Computed values

At the SCAN level, rock-salt YbS (Fm-3m) (remark: 4f levels left out) shows a calculated lowest direct band-gap energy E_dir of 3.130 eV.
According to PBEsol, cubic strontium difluoride has a calculated lowest direct band-gap energy E_dir of 6.713 eV.
According to PBE, a sheet of LiOH (P4/nmm) (5 layers) has a calculated lowest direct band-gap energy E_dir of 4.170 eV.
At the HSE06@PBE level, a (11-20) slab of rhombohedral B2NP (R3m, rhombohedral) (d_slab = 8.6 Å) shows a calculated lowest direct band-gap energy E_dir of 1.828 eV.
At the PBE+D3 level, a sheet of monoclinic BiSb3Se2Te4 (Pm, monoclinic) (2-layer) shows a calculated lowest direct band-gap energy E_dir of 0.373 eV.
At the HSE06@PBE level, a (11-20) slab of rhombohedral MgZnSe2 (R3m, rhombohedral) (d_slab = 6.1 Å) shows a calculated lowest direct band-gap energy E_dir of 3.320 eV.
At the LDA level, a (110) slab of stishovite (silicon dioxide) (d_slab = 5.9 Å) shows a calculated lowest direct band-gap energy E_dir of 4.038 eV. Measurements on bulk SiO2 (P42/mnm) find an optical gap of 8.75 eV (single crystal, 290 K, optical absorption threshold).
At the r²SCANh+D4 level, a (10-10) slab of wurtzite zinc(II) oxide (P63mc, hexagonal) (d_slab = 11.4 Å) shows a calculated lowest direct band-gap energy E_dir of 2.123 eV. In experiments on bulk ZnO (P63mc), the band gap is 3.2 eV (300 K).